First-principles data

Within HSEsol, Bi3 Sb1 Ti4 Zr4 (Amm2) is found to have a cell volume per atom of 21.0 Å^3/atom. Within DFT (r2SCAN), Ag1 O2 Rb5 Te1 (P4/mmm) is found to have a cell volume per atom of 34.1 Å^3/atom. Within PET-OMAD-S (machine-learned potential), alpha-Sn (Fd-3m) (at 2 GPa) is found to have a cell volume per atom of 33.2 Å^3/atom. In the lab, Sn (Fd-3m) at ambient pressure shows a volume of 34.19 Å³/atom (diffraction). Within DFT (LDA), Pt2Si (Fm-3m) is found to have a cell volume per atom of 15.0 Å^3/atom. Experimentally, Pt2Si (I4/mmm) has a volume of 15.49 Å³/atom (diffraction). Within PET-OMat-S (machine-learned potential), Al5 Cu1 (P2/m) is found to have a cell volume per atom of 15.4 Å^3/atom. Co1 P1 Rh1 (F-43m) was studied in SCAN+rVV10, where its cell volume per atom equals 12.4 Å^3/atom. ordered Cd0.75Zn0.25S0.75Te0.25 (R3m) was studied in HISS, where its cell volume per atom equals 25.8 Å^3/atom. Within HISS, Be4 Hg1 Se2 Te3 (R3m) is found to have a cell volume per atom of 22.3 Å^3/atom. B6 Mg1 Nb2 (P6/mmm) was studied in PET-OMat-S (machine-learned potential), where its cell volume per atom equals 9.3 Å^3/atom. Within rVV10, F5 P1 (P63/mmc) (at 1 GPa) is found to have a cell volume per atom of 12.4 Å^3/atom. Cl1 H3 Si1 (Pmn21) was studied in r2SCAN+D3(BJ), where its cell volume per atom equals 15.5 Å^3/atom. ordered LuZnAl2Si0.5Ge0.5 (Amm2) was studied in HISS, where its cell volume per atom equals 17.9 Å^3/atom. Bi1 Ge1 Se1 Te2 (C2) (-1% biaxial strain in the (001) plane) was studied in HSE06+D3(BJ), where its cell volume per atom equals 29.6 Å^3/atom. Within PET-OMAD-S (machine-learned potential), Bi2 Cd1 Sn1 (I-42d) is found to have a cell volume per atom of 37.4 Å^3/atom. Within DFT (r2SCAN), ordered In0.25Al0.75As0.75P0.25 (Pm) is found to have a cell volume per atom of 23.5 Å^3/atom. Within DFT (PBEsol), B1 Bi1 Si2 (I-42d) is found to have a cell volume per atom of 19.1 Å^3/atom.